formula	symmetry	method	result	measured
delafossite copper(I) gallium oxide	-	r2SCAN+U	calculated direct band gap 2.71 eV	CuGaO2 (Pna21): optical gap = 1.47 eV (at an unstated temperature, by diffuse reflectance, on a powder)
Ca2Pd3O8	C2/m	r²SCAN	calculated direct band gap 1.49 eV	-
MgAgAs-type PtTiGe	-	HSEsol	calculated direct band gap 2.62 eV; calculated E_gap with SO coupling 1.54 eV; ρ_calc 10.27 g/cm³; energy above the convex hull of competing phases -220 meV per atom	-
Ba2CoO3	Immm	HSE06	calculated direct band gap 2.53 eV	-